Calculated properties

CsF<sub>7</sub>HI (010) surface (space group P-1), 15.5 Å film; HSEsol+SOC; calculated minimum vertical band gap 5.952 eV
AgInSe<sub>2</sub> (space group R-3m), substitutional Ge on the Ag site (Ge<sub>Ag</sub>), 1 in 7; mBEEF; calculated max. energy gap near E<sub>F</sub> 0.354 eV; calculated ε(lowest unoccupied) − ε(highest occupied) 0.000 eV; vs measured: undoped AgInSe2 (chalcopyrite, I-42d): band gap 1.23 eV (100 K, optical absorption)
Ir<sub>2</sub>La<sub>2</sub>O<sub>7</sub> (space group Fd-3m), substitutional P on the O site (P<sub>O</sub>) (next to 4 La), 1 in 28; HSE06; density of states within about 0.4 eV of the Fermi energy 0.244 states/eV per atom
As<sub>2</sub>C<sub>2</sub>HfTi<sub>3</sub> (11-20) surface (space group P3m1), 4.8 Å film; r²SCAN; work function Φ 4.0 eV
monoclinic O<sub>4</sub>PbSe, neutral Pb vacancy (V<sub>Pb</sub>), 24-atom cell, from the pure elements; r2SCAN+rVV10; defect formation energy 7.1 eV
nevskite (BiSe), substitutional Nb on the Bi site (Nb<sub>Bi</sub>) (site 1 of 3), 1 in 18; r2SCAN+D3(BJ); substitution energy E<sub>sub</sub> -0.1 eV
AlBN<sub>2</sub> (space group C222), substitutional C on the N site (C<sub>N</sub>) (next to 4 B), under +3% of biaxial strain in the (110) plane ({100} on the underlying cubic axes), 1 in 16; HSE06; calculated max. energy gap near E<sub>F</sub> 2.402 eV; calculated ε(lowest unoccupied) − ε(highest occupied) 0.226 eV; net spin magnetization integrated over the cell 1 μB; largest atomic spin magnetic moment 0.235 μB
Ba2AgSi (space group R3m); BEEF-vdW; density of states within about 0.2 eV of the Fermi energy 0.618 states/eV per atom; ⟨v<sub>F</sub>⟩ 2.838 10⁵ m/s
CuPS (010) surface (space group Pnma), 5.3 Å film; HSE03 (remark: doubtful: this k-mesh is coarse for a metal); E<sub>vac</sub> − E<sub>CBM</sub> 3.4 eV
Ge<sub>4</sub>HfTi (110) surface (space group C2/m), 11.8 Å film; r²SCAN (remark: doubtful: it includes the strain energy of another functional's geometry); surface energy 1.2 J/m^2
CTa<sub>2</sub> (10-10) surface (space group P-31m), 12.4 Å film; r2SCAN+SOC; density of states within about 0.2 eV of the Fermi energy 0.469 states/eV per atom
CaNNiP (100) surface (space group P4/nmm), 9.0 Å film; HSE06; work function Φ 3.2 eV
SrIr5Zn7 (space group C2), Ga substituting for Zn (next to 4 Ir and 6 Zn), 1 in 14; r²SCAN; substitution energy E<sub>sub</sub> -0.4 eV
FeGaIr (10-10) surface (space group P-62m), 4.1 Å film; PBEsol; average nearest-neighbor distance 2.512 Å; slab thickness between the outermost nuclei 2.770 Å; minimum interatomic distance 2.499 Å
Pt<sub>6</sub>TiZn (space group P4/mmm); PBEsol; average volume per atom 15 Å³ per atom
CoO<sub>2</sub>, 2D slab; BEEF-vdW; density of states within about 0.4 eV of the Fermi energy 0.754 states/eV per atom; spin polarization around the Fermi energy -67.32 %; largest atomic spin magnetic moment 0.746 μB
As<sub>2</sub>Ge<sub>2</sub>KNa (11-20) surface (space group P3m1), 7.6 Å film; HSE06; ionization potential (IP) 3.4 eV
AsBiSe (110) surface (space group Pnma), 8.7 Å film; HSE06; E<sub>vac</sub> − E<sub>CBM</sub> 3.7 eV
CdMg<sub>2</sub>Se<sub>5</sub>Zn<sub>2</sub> (11-20) surface (space group R3m), 6.2 Å film; PBEsol; calculated minimum vertical band gap 2.023 eV
AlAsB<sub>2</sub>P<sub>2</sub> (space group C2); r²SCAN; average volume per atom 15 Å³ per atom
As<sub>3</sub>CsMg<sub>2</sub>Zn<sub>2</sub> (space group P-4m2), neutral Cs vacancy (V<sub>Cs</sub>), 32-atom cell, from the pure elements; MACE-MPA-0+D3(BJ) (machine-learned potential); defect formation energy 2.2 eV
B<sub>2</sub>GdRu<sub>2</sub> (010) surface (space group Fddd), 6.7 Å film; PBEsol+SOC; surface energy 2.3 J/m^2
Mo<sub>3</sub>S<sub>4</sub>Te<sub>4</sub>W (space group Pmm2), neutral Te vacancy (V<sub>Te</sub>) (next to 2 Mo and 1 W), 24-atom cell, from the pure elements; rVV10; defect formation energy 2.5 eV
δ-Al3Ni2 (space group P-3m1); rev-vdW-DF2; density of states within about 0.4 eV of the Fermi energy 0.286 states/eV per atom